HSE run on Ga₂BP₃ (Imm2, no. 44), on the lattice of Al2BP3 finished: calculated band gap = 1.53 eV
GGA-PBEsol run on PtFe₃ (R3̄m, no. 166) finished: net magnetic moment = 2.07 μB per atom [lab value: Fe0.75Pt0.25 (Pm-3m): saturation moment per atom 2.15 μB]
PET-OMAD-S (machine-learned potential) run on chalcopyrite cadmium tin phosphide finished: shear modulus (Hill average) = 30.22 GPa, Young's modulus (Hill average) = 77.75 GPa, elastic constant C11 = 86.38 GPa, elastic constant C12 = 46.96 GPa, elastic constant C13 = 48.00 GPa, elastic constant C33 = 87.15 GPa
SCAN+rVV10 run on In₂SnTeO₈ (Cmmm, no. 65) finished: mean electron effective mass = 0.22 electron masses